Computed values

Calculations on Pt6AuSb (space group Fm-3m) with r2SCAN+rVV10 yield a ρ of 19.36 g/cm³, a ΔE vs. competing phases of 34 meV/atom, an E_coh of 5.50 eV per atom and a DOS at EF of 0.80 per eV per atom.
Calculations on Ni2Pr2I (space group #194) with DFT (r2SCAN) yield a formation energy of -0.72 eV per atom.
With DFT (r2SCAN), we obtain for the neutral N vacancy (VN) in Be4Sr3N4Te (space group #140) a vacancy-induced change in total magnetic moment of 0.00 μ_B.
Calculations on HF + CF₃COOH (T = 120 °C, p = 5000 Pa) with B3LYP-D3(BJ) (remark: the pressure is the additive's, beside 1,000 Pa of HF) yield a saddle-point energy with the helper on the nitride surface of -0.46 eV and a transition-state energy ETS for the additive-assisted reaction on oxide of 0.26 eV.
With DFT (PBE), we obtain for shandite-type Pb2Rh3S2 a formation energy of -0.37 eV per atom.
With r2SCAN+rVV10, we obtain for a BiPb4Th(010) slab (space group #63) a surface energy of 0.47 J/m².
Calculations on Ca2BF7 (space group #12) with r2SCAN+rVV10 yield a ρ of 2.71 g/cm³ and an E_coh of 5.46 eV per atom.
With r2SCAN+rVV10, we obtain for MgZnO2 (space group R-3m) a net magnetic moment μ of 0.00 μB per atom.
Calculations on GaSe doped to 10^18 cm⁻³ with phosphorus and grown at 500 °C with the anion chemical potential a fraction 0.75 of the way from the anion-poor to the anion-rich limit with our DFT code (r2SCAN) yield a log10 of the hole concentration in cm⁻³ of 16.95, an acceptor ionization energy of 0.193 eV, a log₁₀(compensating charge density/cm⁻³) of 12.52 and a solute supersaturation Δμ of 0.458 eV.
With DFT (r2SCAN), we obtain for MoO5P (space group #85) a calculated min. direct gap of 1.49 eV.
Calculations on AgPdGe (space group #189) with DFT (PBEsol) yield a ρ of 9.94 g/cm³ and a DOS at EF of 0.36 per eV per atom.
Calculations on interstitial H (H_i) in Li2SiS3 (space group #36) with the study of a defect (r2SCAN+rVV10, against HSE06's band edges) yield a defect formation energy for a midgap Fermi level, minimized over the allowed atomic chemical potentials of 1.63 eV.
With VASP (PBEsol) with Borisov's relation, we obtain for 0.155% Ni-doped Al with 120 nm grains and Σ5(310) GBs a solvent diffusion activation energy in the segregant-covered boundary of 1.01 eV, an in-grain solute concentration cg of 0.049 at%, a ΔE_seg of -0.881 eV and a log10 lifetime (h) of 2.24.
With DFT (r2SCAN), we obtain for a NiSrGe(001) slab (space group #62) (without spin polarization) a work function Φ of 2.59 eV.
With r2SCAN+rVV10, we obtain for a Ga2BaH2(01-11) slab (space group #164) a work function Φ of 3.46 eV.
Calculations on Ca2PbF8 (space group C2/m) with DFT (r2SCAN) yield an atomic volume of 14.3 A^3/atom.
Calculations on ZrAu2K2Te4 (space group #12) with r2SCAN+rVV10 yield a formation energy of -0.80 eV per atom.
With VASP (PBE, half hole), we obtain for Cl–Si(O)–Si–Cl dimers a ΔBE(Si 2p, right atom) of 0.66 eV.
Calculations on HfOS (space group P213) with DFT (r2SCAN) yield a r2SCAN electronic dielectric constant of 6.56.
Calculations on a neutral Si vacancy in LiSi2BO6 (space group C2) with DFT (r2SCAN) yield a vacancy-induced change in total magnetic moment of 0.00 μ_B.
Calculations on TiNbPt8 (space group P-4m2) with DFT (r2SCAN) yield an atomic volume of 15.4 A^3/atom.
With VASP (LDA), we obtain for Cd knocked out of GaSb at −1.1% strain an Ed of 6.41 eV, a minimum incident electron energy to displace an atom of 261 keV, an energy barrier to the displaced atom's return of 0.261 eV and a relaxation volume Ω_rel of the pair of -16.4 Å^3.
Calculations on Cd2P2O7 (space group C2/m) with r2SCAN+D4 yield an atomic volume of 12.4 A^3/atom. In experiments on Cd2P2O7 (P-1), the volume is 12.12 Å³/atom (292 K, diffraction).
Calculations on Ag3Al3P4O16 (space group #2) with NEVPT2 yield a vertical excitation energy to the ⁴T2 state of Cr(III) of 1.72 eV and an E(⁴T_1(F)) of Cr³⁺ of 2.75 eV.
With DFT (r2SCAN), we obtain for Li3CuO2 (space group R32) a formation energy of -1.39 eV per atom.
Calculations on TaNaN2 (space group #166) with DFT (r2SCAN) yield an atomic volume of 11.9 A^3/atom.
With optB86b-vdW, we obtain for TlBiCl6 (space group P312) an atomic volume of 29.6 A^3/atom.
With DFT (r2SCAN), we obtain for a HfNF(001) slab (space group #11) an ionization energy of 5.77 eV.
Calculations on Nb2HSe4 (space group P-6m2) with DFT (r2SCAN) yield a maximum local magnetic moment of 0.56 μ_B, a saturation magnetic polarisation Js of 0.08 T, a magnitude of the spin polarization at the Fermi level of 58 % and a magnetic energy difference ΔE = E_other − EFM (lowest-energy other order) of 0.0 meV per magnetic atom.
Calculations on GaBa2SbO6 (space group #225) with r2SCAN with spin-orbit coupling yield a valley splitting at the valence band maximum (r2SCAN) of 0.000 meV.
With r2SCAN+rVV10, we obtain for PdNiO4 (space group #10) a ρ of 6.74 g/cm³, a ΔE vs. competing phases of 63 meV/atom and an E_coh of 4.12 eV per atom.
Calculations on HgPd5P (space group #123) with DFT (r2SCAN) yield a formation energy of -0.41 eV per atom.